Calculated properties

PBEsol predicts that Nb<sub>Zr</sub> in cubic manganese hexafluorozirconate (space group Fm-3m, #225) (1 in 4) has an a of 8.191 Å, a mean dopant-site bond length (CN = 6) of 1.984 Å and a relative change in volume per atom of -0.722 %.

PBE+D3(BJ) gives Se1 Ta1 Te1 (space group R3m, #160) an a of 3.525 Å and a c of 19.55 Å.

PBEsol gives O<sub>N</sub> (next to 2 Al and 4 Ga) in Al2 Ga1 N3 (space group I4/mmm, #139) (1 in 15) an a of 2.909 Å, a c of 12.53 Å, a mean dopant-site bond length (CN = 6) of 2.127 Å and a relative change in volume per atom of 1.878 %.

r²SCAN gives Cd substituting for Mg in MgCuSn (space group F-43m) (1 in 8) an a of 6.188 Å, a mean dopant-site bond length (CN = 4) of 2.693 Å and a relative change in volume per atom of 0.563 %.

PBEsol gives a (0001) film of Cu3 Sn1 (about 8 Å thick) an a of 5.493 Å, a ⟨d<sub>NN</sub>⟩ of 2.607 Å and a distance between the outermost atomic planes of 6.736 Å.

PBE predicts that fluorite-type PtSn<sub>2</sub> has an a of 6.545 Å, a density of 10.25 g/cm³, a ⟨d<sub>NN</sub>⟩ of 2.834 Å and a smallest interatomic separation of 2.834 Å. Measurements on it find a = 6.42 Å (fluorite, 298 K).

PBEsol predicts that Nb1 O8 Ta1 Y2 (space group P2, #3) has an a of 5.098 Å, a b-axis length of 5.404 Å and a c of 5.282 Å.

PBEsol gives Zn substituting for Tl in tetragonal TlInSe2 (space group I4/mcm) (25% Zn) an a of 7.938 Å, a c of 6.914 Å, a mean dopant-site bond length (CN = 10) of 3.345 Å and a relative change in volume per atom of -0.086 %.

r²SCAN gives Bi substituting for Sn (site 2 of 3) in Sn3GeO8 (space group Pmmm) (1 in 6) an a of 3.178 Å, a b-axis length of 6.664 Å, a c of 6.728 Å, a mean dopant-site bond length (CN = 6) of 2.163 Å and a relative change in volume per atom of 3.511 %.

PBE predicts that silicon(IV) oxide (SiO<sub>2</sub>) (space group P1, #1) has an a of 4.979 Å, a b-axis length of 7.168 Å and a c of 7.172 Å.

LDA predicts that Sn<sub>In</sub> (site 1 of 4) in Al1 Ga1 In4 N6 (space group P3m1, #156) (25% Sn) has an a of 3.364 Å, a c of 16.78 Å, a mean dopant-site bond length (CN = 4) of 2.145 Å and a relative change in volume per atom of 1.572 %.

r²SCAN predicts that Ir1 La1 Si3 (space group I4mm, #107) has an a of 4.286 Å and a c of 9.872 Å. In experiments on it, a = 4.282, c = 9.839 Å.

PBEsol predicts that Cl<sub>Se</sub> in chalcopyrite CGSe (1 in 20) has an a of 5.579 Å, a c of 11.14 Å, a mean dopant-site bond length (CN = 4) of 2.549 Å and a relative change in volume per atom of 1.002 %.

r²SCAN gives LaRhGe3 (space group I4mm) an a of 4.437 Å, a c of 10.08 Å, a density of 7.697 g/cm³, a ⟨d<sub>NN</sub>⟩ of 2.590 Å and a smallest interatomic separation of 2.409 Å. Experiment gives it a = 4.423 Å (single crystal, 300 K, single-crystal X-ray diffraction).

PBEsol predicts that a sheet of Hf1 O3 Te1 Zr1 has an a of 3.212 Å, a b-axis length of 3.980 Å and a distance between the outermost atomic planes of 5.712 Å.

PBE gives Nb<sub>Ta</sub> in Si4 Ta1 Ti1 (space group F222, #22) (25% Nb) an a of 4.815 Å, a b-axis length of 8.337 Å, a c of 8.628 Å, a mean dopant-site bond length (CN = 10) of 2.704 Å and a relative change in volume per atom of 0.075 %.

PBEsol gives vanadium substituting for Mo (site 1 of 2) in molybdenum mononitride (MoN) (space group P6<sub>3</sub>/mmc, #194) (1 in 16) an a of 2.822 Å, a c of 11.26 Å, a mean dopant-site bond length (CN = 6) of 2.087 Å and a relative change in volume per atom of -0.973 %.

PBE predicts that Li4Br3Cl (space group Pm-3m) has an a of 5.426 Å.

PBEsol gives Ge<sub>Sb</sub> in K1 Mg1 Sb1 (space group P6<sub>3</sub>mc, #186) (1 in 8) an a of 4.775 Å, a c of 11.64 Å, a mean dopant-site bond length (CN = 3) of 2.664 Å and a relative change in volume per atom of -1.227 %.

r²SCAN gives Bi<sub>Ge</sub> in Al2 Ge2 Y1 (space group P-3m1, #164) (1 in 12) an a of 4.296 Å, a c of 6.639 Å, a mean dopant-site bond length (CN = 4) of 2.785 Å and a relative change in volume per atom of 3.058 %.

PBEsol predicts that Se<sub>Br</sub> in Bi2 Br1 O4 Y1 (space group P4/mmm, #123) (1 in 4) has an a of 3.855 Å, a c of 9.014 Å, a mean dopant-site bond length (CN = 20) of 3.599 Å and a relative change in volume per atom of -1.326 %.

PBEsol gives Pt<sub>Cu</sub> in stannite-type copper zinc tin selenide (25% Pt) an a of 5.663 Å, a c of 11.52 Å, a mean dopant-site bond length (CN = 4) of 2.446 Å and a relative change in volume per atom of 1.659 %.

PBE gives Sr<sub>La</sub> (4-fold site) in La3 Si2 (space group P4/mbm, #127) (1 in 18) an a of 7.948 Å, a c of 4.457 Å, a mean dopant-site bond length (CN = 4) of 3.279 Å and a relative change in volume per atom of 0.538 %.

PBEsol predicts that Al<sub>Hg</sub> (next to 3 Se and 1 Te) in Hg2 Se1 Te1 (space group P3m1, #156) (1 in 18) has an a of 4.481 Å, a c of 7.294 Å, a mean dopant-site bond length (CN = 4) of 2.515 Å and a relative change in volume per atom of -0.344 %.